First-principles data

1. CrB-type ScSi (space group Cmcm): DFT-r2SCAN cell parameter a 3.9916 angstrom, lattice parameter b 9.8911 angstrom, lattice parameter c 3.6634 angstrom; vs experimental value: a = 3.988, b = 9.882, c = 3.659 Å (powder, experimental cell quoted from ICSD 42946, on the paper's own axes)
2. gaseous SiHMe2Cl⁻, doublet, anion of: chlorodimethylsilane: ωB97X-D3(BJ) (remark: the ion is at best metastable) vibrational zero-point energy 2.200 eV
3. the gas-phase ligand exchange GeH4 + AlCl3 → GeH3Cl + AlHCl2: ωB97X-D3(BJ) ΔS$_{rxn}$ at 298 K and 1 bar 21.9 J/(mol K), ΔZPE of reaction 0.1 kJ mol⁻¹
4. BN (space group F-43m), interstitial Li, charge +1, no free-carrier scattering, 1e20 defects/cm³: PBEsol (partly with r²SCAN force constants) + T-matrix and Boltzmann transport (remark: the same calculation in r2SCAN missed its lab check on dopants that give free carriers; the defect's scattering is probably a little low) mean phonon scattering rate at 3 THz due solely to defect-induced IFC changes 0.028 ns⁻¹, mean phonon scattering rate at 4 THz due solely to defect-induced IFC changes 0.090 ns⁻¹, mean phonon scattering rate at 6 THz due solely to defect-induced IFC changes 0.49 ns⁻¹, mean phonon scattering rate at 8 THz due solely to defect-induced IFC changes 1.6 ns⁻¹, mean phonon scattering rate at 12 THz due solely to defect-induced IFC changes 8.2 ns⁻¹, mean phonon scattering rate at 16 THz due solely to defect-induced IFC changes 32 ns⁻¹
5. NiTiGe (space group Pnma, no. 62), r²SCAN meta-GGA geometry, axes labelled c, a, b from longest to shortest: LAK + Boltzmann transport with a constant relaxation time (remark: the same calculation in r2SCAN missed its lab check on Hall coefficients for a constant mean free path; so anisotropic that a polycrystal's value can lie far from the mean) ordinary R$_H$ (B ∥ a, B → 0, 295 K) -163 ×10⁻¹⁰ m³/C, ordinary R$_H$ (B ∥ b, B → 0, 295 K) 50.6 ×10⁻¹⁰ m³/C, low-field ordinary R$_H$ (295 K, H ∥ c) 44.4 ×10⁻¹⁰ m³/C, 295 K ordinary Hall coeff. (low field, avg. over directions, − for electrons, + for holes) -22.6 ×10⁻¹⁰ m³/C
6. dissociation of adsorbed CH$_2$CCHC(CH$_2$)O into adsorbed CH$_2$C(O)CHCCH and H on Mo(110): RPBE//rev-vdW-DF2 transition-state energy relative to the adsorbed reactant 0.47 eV
7. gaseous NMe, name: methylnitrogen: ωB97M-V//ωB97X-D3(BJ) energy of the rearranged cation relative to the cation at the neutral geometry -3.34 eV
8. amorphous InGaZnO$_4$ with a low mass density of 5.24 g cm⁻³, Zn atom (bonded to 3 O; to 4 O without the defect; 2.60 Å from the defect) at an O vacancy holding one H (charge +1; as H on metal; the missing O was bonded to 2 Ga and 2 Zn; nearest metals Ga at 1.8 Å, Ga at 1.9 Å, Zn at 2.6 Å, Zn at 3.3 Å and Zn at 3.6 Å): DFT-r2SCAN (remark: not checked against measurements; a learned potential made the glass; without the cell's charged background, about 0.2 eV higher per unit of positive charge; with the core hole its sign may differ) initial-state zinc 1s core-electron binding energy minus its mean value in the film without defects 1.01 eV, ΔE$_B$(Zn 1s, initial state) with respect to the same site in the defect-free cell 0.33 eV
9. one Si atom on free-standing graphene with a divacancy, where it lands: r²SCAN+rVV10 distance along the surface normal from the sheet mid-plane 1.64 angstrom, partial charge on Si (Bader) 1.14 e, magnetic moment in the PAW sphere of Si 0.00 μB, closest Si···C contact distance between guest and sheet 2.11 angstrom, largest atomic shift in the 2D host lattice 0.21 angstrom, net spin magnetisation 0.00 μ_B
10. the aqueous cleavage of the Si-O bond of Si(OH)3-OGa(OH)2(H2O) (a cluster model of a silicate of Ga) by HF, 3 further explicit waters, etchant at 1 mol/L, associative path: ωB97M-V/C-PCM//B3LYP-D4 (remark: this method missed its lab check; the change with temperature is unreliable; the metal has fewer neighbors than in many solids, so may react far more easily than its film; the metal may hold too few waters; forms with a further bridge, which can be much lower, were left out) log10 of the pseudo-first-order Eyring rate constant per bond in s⁻¹ at 80 °C and 1 mol/L etchant 4.4
11. [Fe(NH$_2$OH)$_2$(H$_2$O)$_4$]³⁺ + NH$_2$OH ⇌ [Fe(NH$_2$OH)$_3$(H$_2$O)$_3$]³⁺ + H$_2$O in water, ligand, in any protonation state: hydroxylamine: PBE0-D3(BJ)/SMD//B3LYP-D4 with 12 explicit outer waters (remark: the same calculation in ωB97M-V/SMD missed its lab check; the method's mean absolute error on like measurements is 2.2 log units) log₁₀ K$_{bind}$ (25 °C) 5.5
12. gas-phase dissociation SnMe2(CF3) → SnMe2 + CF3: r²SCAN-D4//ωB97X-D3(BJ) (remark: not checked against measurements) dissociation energy at 0 K 1.69 eV